Calculated properties

We ran MS2 on CuAl3As2Se2 (P-4m2) (remark: doubtful: it includes the strain energy of another functional's geometry) and found that its formation energy from the elements is -0.6 eV/atom.

We ran DFT (PBEsol) on SrRuCuSi2 (I-4m2) and found that its formation energy from the elements is -0.5 eV/atom.

When Ga2Al2N3P (Cm) is calculated with DFT (PBEsol), the formation energy from the elements is -0.6 eV/atom.

When In5N4Sb (I-4) is calculated with DFT-LDA (remark: doubtful: it includes the strain energy of another functional's geometry), the formation energy from the elements is 0.0 eV/atom.

When ordered NaBr₀.₇₅I₀.₂₅ (#121) is calculated with DFT (r2SCAN), the formation energy from the elements is -1.7 eV/atom.

When LaRhPt (Imma) is calculated with r²SCAN-L (remark: doubtful: it includes the strain energy of another functional's geometry), the formation energy from the elements is -0.9 eV/atom.

We ran RPA@r²SCAN on lithium indate (#122) and found that its formation energy from the elements is -1.9 eV/atom.

When Au₂In₃ (#164) is calculated with DFT (PBEsol), the formation energy from the elements is -0.2 eV/atom.

When Te4Sb3AsSe2 (Cm) is calculated with HSE06+D3(BJ), the formation energy from the elements is -0.1 eV/atom.

We ran DFT-LDA on RbAlTe2 (C2/c) and found that its formation energy from the elements is -0.8 eV/atom.

When Sc₃Ti₃W₂Zn₄ (#139) is calculated with DFT (PBEsol), the formation energy from the elements is -0.1 eV/atom.

Measurements on HfPd (Cmcm) find a formation enthalpy of -134.8 kJ/mol, or -0.6986 eV/atom (high-temperature mixing calorimetry at 1400 K). When HfPd (#63) is calculated with WC, the formation energy from the elements is -0.7 eV/atom.